formula	symmetry	case	theory	result	expt.
ordered In₀.₇₅Ga₀.₂₅Se	No. 156	substitutional phosphorus on the selenium site (PSe) (site 3 of 4), 1 in 16	PBE+D3(BJ)	lattice constant a 3.979 Å; lattice constant c 16.34 Å; mean distance from the doped site to its 3 nearest neighbours 2.506 Å; change in volume per atom -1.199 %	-
alpha-GaGeTe	-	-	DFT (LDA)	volume 26 Å³ per atom	-
AlGaIn₃P₅(010) surface	No. 44	8.1 Å film	rev-vdW-DF2	ionization potential 5.5 eV	-
LaI₃	No. 148	2D slab, 1 layer	PBE+D4	theoretical band gap 3.2 eV	bulk LaI3 (Cmcm): band gap = 3.3 eV